DFT results

[LDA] Ga2TeSe in P63mc, -3% biaxial strain in the (0001) plane: theoretical electronic band gap = 0.5 eV; vs measured: GaTe0.5Se0.5 (alloy, monoclinic, C2/m): band gap 1.8 eV (nanostructure, photoluminescence)
[r2SCAN] monoclinic Ta3Te5Se in Cm: theoretical electronic band gap = 0.0 eV
[HSE06@PBE] MgSnO2 in P4mm, at 6 GPa: theoretical electronic band gap = 2.2 eV
[PBE] trigonal Al6PAs3Sb2 in P3m1, +1.6% biaxial strain in the (10-10) plane: theoretical electronic band gap = 0.2 eV
[LDA] hexagonal VZrSe4 in P-6m2, on the lattice of VReSe4: theoretical electronic band gap = 0.0 eV
[HSE06@PBE] LiBiBr4 in C2/m: theoretical electronic band gap = 3.2 eV
[optB86b-vdW] Pb2SeSO6 in Pm, +2% biaxial strain in the (010) plane, other dimensions held: theoretical electronic band gap = 3.0 eV
[PBE0@PBE] trigonal In2Ga3AlN6 in P3m1: theoretical electronic band gap = 2.5 eV
[PBE] tetragonal Ru2Co5Ni in P4/mmm: theoretical electronic band gap = 0.0 eV
[LDA] cubic YAu in Pm-3m, on the lattice of YCu: theoretical electronic band gap = 0.0 eV
[LAK] rhombohedral MoNi in R-3m: theoretical electronic band gap = 0.0 eV
[HSE06] 1T-HfS2 in P-3m1, +1% biaxial strain in the (0001) plane, other dimensions held: theoretical electronic band gap = 1.7 eV; vs measured: unstrained HfS2 (P-3m1): band gap 1.9 eV
[GLLB-SC] cubic TiO2 in Fd-3m, at 1.5 GPa: theoretical electronic band gap = 5.7 eV; vs measured: TiO2 (anatase, I41/amd) at ambient pressure: band gap 3.2 eV (bulk value)
[LDA] monoclinic TaSiC2 in Pm, +2% biaxial strain in the (001) plane: theoretical electronic band gap = 0.0 eV
[HSE06@PBE] monoclinic ordered WS1.75Te0.25 in Cm, -1.6% uniaxial strain along [100]: theoretical electronic band gap = 1.4 eV
[HSE06@PBE] LuTaO4 in P2/c: theoretical electronic band gap = 6.3 eV
[PBEsol] trigonal Ir3Co7 in P3m1, at 5 GPa (remark: doubtful: the cell isn't fully relaxed): theoretical electronic band gap = 0.0 eV
[vdW-DF2] trigonal GeBi3SbTe7 in P3m1: theoretical electronic band gap = 0.4 eV
[HSE03] orthorhombic ScTaO4 in Cmmm: theoretical electronic band gap = 3.9 eV
[PBEsol] monoclinic Cd2ZnSSe2 in Cm, -1% biaxial strain in the (100) plane: theoretical electronic band gap = 0.7 eV
[r2SCAN] monoclinic PtCo3GeSi3 in Pm: theoretical electronic band gap = 0.0 eV
[HSE06@PBE] orthorhombic BaBr2 in Pnma: theoretical electronic band gap = 5.3 eV
[PBE0@PBE] monoclinic Mg3CdZn2O6 in Cm, -2% biaxial strain in the (001) plane: theoretical electronic band gap = 3.7 eV
[PBE] orthorhombic ZrGe2 in Fddd: theoretical electronic band gap = 0.0 eV; vs measured: ZrGe2 (oC12 (ZrSi2), Cmcm): band gap 0 eV (a metal, no gap)
[GW (G0W0@PBE)] trigonal InAl2As3 in P3m1, +2.4% uniaxial strain along [0001]: theoretical electronic band gap = 1.1 eV
[PBE+D3(BJ)] KLiAu2S2 in Amm2, -0.8% biaxial strain in the (001) plane: theoretical electronic band gap = 1.8 eV
[PBE] In4Ga2P3As3 in Cm, -1.5% biaxial strain in the (001) plane (remark: doubtful: the gap is so narrow that the bands may be crossed or inverted): theoretical electronic band gap = 0.0 eV
[HSE06@PBE] hexagonal CdS in P63mc: theoretical electronic band gap = 2.1 eV; vs measured: CdS (hexagonal (greenockite)): band gap 2.42 eV (direct)
[r2SCAN] monoclinic Li2TaNbO6 in C2, +1.5% biaxial strain in the (001) plane: theoretical electronic band gap = 4.2 eV
[r2SCAN+rVV10] Al3B3N4P2 in P3m1: theoretical electronic band gap = 0.0 eV
[PBE] trigonal Cr2WTa3C6 in P3: theoretical electronic band gap = 0.0 eV
[r2SCAN+rVV10] rhombohedral ordered Mg0.5Cd0.5Te in R3m: theoretical electronic band gap = 1.8 eV